Within r2SCAN, rhombohedral Ca₂InSbO₆ [R3, No. 146] is found to have a calculated electronic band gap of 3.01 eV. As measured, Ca2InSbO6 (P21/c) has a band gap of 4.5 eV (powder, diffuse reflectance).
Within the relaxation of a second structure type (r2SCAN), cubic intermetallic PdAl₂ [Fm3̄m, No. 225] is found to have a DFT energy gap shift ΔEg on conversion to the rutile-type polymorph of 0.00 eV and a (V_rutile − V_initial)/V_initial of 14.1 %.
LiWO3 [R3c] was studied in r2SCAN, where its volume equals 10.4 Å3/atom.
Within r2SCAN+rVV10, orthorhombic barium cadmium arsenide Ba₂CdAs₂(010) [Cmc2₁, No. 36] is found to have an E_surf of 0.76 J/m2.
monoclinic KSbS₂ [C2/c, No. 15] was studied in r2SCAN, where its enthalpy of formation equals -0.87 eV/atom.
Within HSE06, β-dilithium sulfate [P2₁/c, No. 14] is found to have a calculated electronic band gap of 8.14 eV.
Within r2SCAN+rVV10, Ag2BeSnTe4 [I-4] is found to have a bulk elastic modulus of 49 GPa.
orthorhombic manganese nickel silicide MnNiSi(101) [Pnma, No. 62] was studied in r2SCAN, where its work function φ equals 4.35 eV.